Simulation summary

With GGA-PBE, we obtain for MnZrO3 (R3c, No. 161) (remark: not the ground state) a computed electronic band gap of 1.62 eV.
As measured, AlN (P63mc) has a band gap of 6.28 eV (wurtzite, 300 K). Calculations on wurtzite AlN (P63mc) with GW (G0W0@PBE) yield a computed electronic band gap of 5.58 eV.
Calculations on WTi4C5 (R-3m, No. 166) with GGA-PBEsol yield a computed electronic band gap of 0.00 eV.
In experiments on unstrained BaTiO3 (P4mm), the band gap is 3.2 eV. With HSE, we obtain for BaTiO3 (Amm2) (+0.5% biaxial strain in the (001) plane) a computed electronic band gap of 3.87 eV.
With optB88-vdW, we obtain for bismuth oxytelluride (Bi2O2Te) (R3m, No. 160) (pressure: 4 GPa) a computed electronic band gap of 0.42 eV.
Calculations on SnSeClI (Cm, No. 8) with PBE+D3 yield a computed electronic band gap of 0.00 eV.
As measured, unstrained Cd2ZnSe3 (alloy, P63mc) has a band gap of 1.99 eV (295 K, photoluminescence). With GLLB-SC, we obtain for Cd2ZnSe3 (I-4m2, No. 119) (biaxial ε_∥ = -3%, (001) plane) a computed electronic band gap of 1.37 eV.
Experiment gives OsSi (P213) a band gap of 0.34 eV (cubic FeSi type, 300 K). Calculations on FeSi-type osmium monosilicide (P2_13, No. 198) with DFT-LDA yield a computed electronic band gap of 0.49 eV.